Q: What does M05-2X give for trigonal Zn4HgMg3Se8 [P3m1, no. 156]?
A: The computed energy band gap is 4.1 eV.

Q: What does hybrid DFT (HSE06) give for tetragonal GaAlCa2N2 [I-4m2, no. 119]?
A: The computed energy band gap is 0.0 eV.

Q: What does hybrid DFT (HSE06) give for trigonal CrTa2Ba3O9 [P-3m1, no. 164] (-2% [0001] uniaxial strain)?
A: The computed energy band gap is 0.0 eV.

Task: estimate the hybrid DFT (HSE06) result for MgMn2Cl6 [C2/m] (remark: not the ground state).
Answer: computed energy band gap 4.7 eV

Q: What does DFT (LDA) give for monoclinic Hg6S5Te [C2, no. 5]?
A: The computed energy band gap is 0.0 eV.

Q: What does BEEF-vdW give for orthorhombic CoFeBaP2 [F222, no. 22]?
A: The computed energy band gap is 0.0 eV.

Task: estimate the hybrid DFT (HSE06) result for rhombohedral Bi4SSeTe4 [R3m, no. 160] (-2% [11-20] uniaxial strain).
Answer: computed energy band gap 0.5 eV

Q: What does hybrid DFT (HSE06) give for Hg2Zn5S5Se2 [R3m]?
A: The computed energy band gap is 1.7 eV.

Q: What does hybrid DFT (HSE06) give for cubic AlCo2Nb [Fm-3m, no. 225] (using the NbIr2Al cell parameters)?
A: The computed energy band gap is 0.0 eV.

Q: What does hybrid DFT (HSE06) give for orthorhombic Pd2Nb [Immm, no. 71] (+2% [100] uniaxial strain)?
A: The computed energy band gap is 0.0 eV.

Task: estimate the B3LYP result for orthorhombic Zn2CaO3 [Immm, no. 71] (at p = 10 GPa).
Answer: computed energy band gap 3.6 eV

Q: What does DFT (LDA) give for atokite (SnPd3)?
A: The computed energy band gap is 0.0 eV.

Q: What does evGW0@PBEsol give for delafossite GaCuO2 [R-3m, no. 166]?
A: The computed energy band gap is 2.3 eV.
Measurements on it find a band gap of 2.55 eV (powder, optical absorption).

Q: What does GLLB-SC give for tetragonal ordered SrTe0.25Se0.75 [P4/mmm, no. 123]?
A: The computed energy band gap is 3.9 eV.

Q: What does hybrid DFT (HSE06) give for tetragonal AgNiTi4 [P4/mmm, no. 123] ((110) in-plane biaxial strain of +1%)?
A: The computed energy band gap is 0.0 eV.

Q: What does MS1 give for tetragonal SnAg2BaSe4 [P-42c, no. 112] (remark: doubtful: the cell's symmetry or starting geometry may have kept it from a lower structure)?
A: The computed energy band gap is 0.0 eV.
Experimentally, SnAg2BaSe4 (I222) has a band gap of 1.42 eV (298 K, diffuse reflectance).

Task: estimate the DFT (LDA) result for CrB-type MnB ((001) in-plane biaxial strain of +1%).
Answer: computed energy band gap 0.0 eV
Measurements on unstrained MnB (Pnma) find a band gap of 0 eV (a metal, no gap).

Q: What does hybrid DFT (HSE06) give for rhombohedral Tl2SrAs2 [R-3m, no. 166]?
A: The computed energy band gap is 0.0 eV.

Task: estimate the hybrid DFT (HSE06) result for Ga4P3Sb [I-42m].
Answer: computed energy band gap 1.7 eV

Task: estimate the hybrid DFT (HSE06) result for ZrSnSi2O8 [I-4] (-1.5% biaxial strain in the (001) plane).
Answer: computed energy band gap 5.0 eV

Task: estimate the rev-vdW-DF2 result for trigonal Re2W2S7Se [P3m1, no. 156] (at p = 2 GPa).
Answer: computed energy band gap 0.0 eV

Q: What does hybrid DFT (HSE06) give for orthorhombic CuYO3 [Pbcm, no. 57]?
A: The computed energy band gap is 2.5 eV.

Task: estimate the AM05 result for cubic Nb3Ba4LiO12 [Im-3m, no. 229].
Answer: computed energy band gap 2.5 eV

Q: What does DFT (r2SCAN) give for orthorhombic HgZn2SSe2 [Cmc2_1, no. 36]?
A: The computed energy band gap is 1.1 eV.